Calculated properties

- ZrSnS₄ (P3̄m1, #164): PBE+D3(BJ) elastic stiffness c33 37.23 GPa, elastic stiffness c44 11.11 GPa
- chalcopyrite silver aluminum selenide (I4̄2d, #122): LDA harmonic average of the effective mass of holes over crystal directions 0.309 mₑ
- TaGeC₂ (P3m1, #156): PET-OMat-S (machine-learned potential) volume per atom 13.3 Å³ per atom
- anatase-type tin dioxide, (001) biaxial strain, ε = +2.4%: rigid-ion Morse (force field) strain energy 16.56 meV atom⁻¹, ⟨σ_∥⟩ (tension positive) 8.098 GPa
- NbTaO4 (Pmn21): GGA-PBE volume per atom 12.0 Å³ per atom
- BiCl3 (Pm-3m), +2% biaxial strain in the (001) plane: GGA-PBEsol strain energy 8.928 meV atom⁻¹, ⟨σ_∥⟩ (tension positive) 1.758 GPa
- ordered KCl₀.₅Br₀.₅ (R3̄m, #166): GGA-PBE lowest Γ-point phonon frequency excluding acoustic modes (imaginary reported as negative) 78.82 cm⁻¹
- 3R-copper indium oxide, -1% [0001] uniaxial strain: PET-OMat-S+D3(BJ) (machine-learned potential) volume per atom 13.9 Å³ per atom [expt.: unstrained CuInO2 (R-3m): volume 13.60 Å³/atom (diffraction)]